C66: theory against experiment

alpha-Fe2O3 (R-3c): calculated: LDA 121 GPa; PBE 73.1 GPa; PBE0 97.4 GPa | lab: 93.5 GPa (hematite, single crystal)
wurtzite CdS (P63mc): calculated: PBEsol 16.7 GPa; PBE 16.7 GPa; PBE0 17.9 GPa | lab: 16.3 GPa; 16.05 GPa (hexagonal, single crystal); 16 GPa (wurtzite, single crystal, isothermal, static bending and torsion); 16.2 GPa (hexagonal, class 6mm)
Li2B4O7 (I41cd): calculated: PBE+D3 54.7 GPa; PBE0 58.9 GPa; PBE 54.3 GPa | lab: 46.7 GPa (tetragonal (4mm), single crystal); 46.4 GPa (tetragonal)
rock-salt NaCl: calculated: LDA 12.9 GPa; HSE06 13.1 GPa; r²SCAN 13.7 GPa | lab: 12.8 GPa (single crystal)
zhangpeishanite (BaClF): calculated: LDA 28.8 GPa; HSE06 21.8 GPa; PBE 20.1 GPa | lab: 23.8 GPa (sound velocities)
NbP (I41md): calculated: r²SCAN 185 GPa | lab: 200 GPa (tetragonal non-centrosymmetric, single crystal, 77 K, ultrasound pulse-echo)
rutile MnF2: calculated: PBE 61.4 GPa; HSE06 69.9 GPa; r²SCAN 72.3 GPa | lab: 67.7 GPa (rutile, single crystal, ultrasonic light diffraction)
stishovite (SiO2) (P42/mnm): calculated: r²SCAN 322 GPa | lab: 302 GPa (stishovite (rutile structure), 298 K); 321 GPa (single crystal, Brillouin scattering); 310 GPa (stishovite, Brillouin scattering)
α-Zr (P63/mmc): calculated: PBEsol 41.8 GPa; PBE0 56.5 GPa; r²SCAN 44.2 GPa | lab: 43.2 GPa (α, single crystal, 73 K); 35.5 GPa (hexagonal, single crystal, 298 K); 35.3 GPa (α, single crystal, 298 K); 36 GPa (hexagonal, single crystal)
Be (P63/mmc): calculated: LDA 151 GPa; PBE 143 GPa; r²SCAN 149 GPa | lab: 132.8 GPa (hexagonal, single crystal, 298 K); 136 GPa (single crystal); 135.3 GPa (hexagonal)
alpha-MoSi2 (I4/mmm): calculated: LDA 205 GPa; PBE 189 GPa; r²SCAN 204 GPa | lab: 200 GPa (C11b, single crystal, 0 K values)
TbVO4 (I41/amd): calculated: LDA 15.6 GPa; PBEsol 16 GPa; PBE0 17.7 GPa | lab: 13.1 GPa
urea (CH4ON2) (P-421m): calculated: r2SCAN+rVV10 23.9 GPa | lab: 10.6 GPa (293 K, adiabatic constants)
FeGe2 (I4/mcm): calculated: r²SCAN 107 GPa | lab: 88.7 GPa (single crystal, 293 K)
alpha-Tl: calculated: HSE06 5.3 GPa; PBEsol 4 GPa; r²SCAN 3.2 GPa | lab: 2.7 GPa (hcp, 300 K)
DyVO4 (I41/amd): calculated: PBEsol 17.3 GPa; HSE06 19.2 GPa; LDA 16.9 GPa | lab: 15 GPa